compound & space group & theory & aggregate shear-wave velocity V$_S$ [km/s] & Debye temperature from elastic constants [K] & experiment \\
\hline
Mn2Ga2AlIn & Cm & PET-OMat-S (machine-learned potential) & 3.049 & 388.9 & - \\
As$_2$Hf$_3$Sb$_2$Zr & No. 187 & PET-MAD-S 1.6 (machine-learned potential) & 2.499 & 296.2 & - \\
BiTiZr$_6$ & No. 143 & MACE-MPA-0 (machine-learned potential) & 2.037 & 239.6 & - \\
InAl3SbAs3 & P3m1 & r2SCAN & 2.863 & 320.7 & - \\
PdTe & F-43m & PBEsol & 0.577 & 66.06 & PdTe (NiAs-type hexagonal, P63/mmc): Debye temperature 213 K (single crystal, calorimetric, low-temperature specific heat) \\
N$_6$SSb$_4$ & No. 58 & PBEsol & 1.867 & 224.1 & - \\
Fe$_2$GeMnSi & No. 6 & PET-OMat-S (machine-learned potential) & 3.247 & 460.7 & - \\
Rb2BaZn2S4 & P1 & PET-MAD-S 1.6 (machine-learned potential) & 2.101 & 226.3 & - \\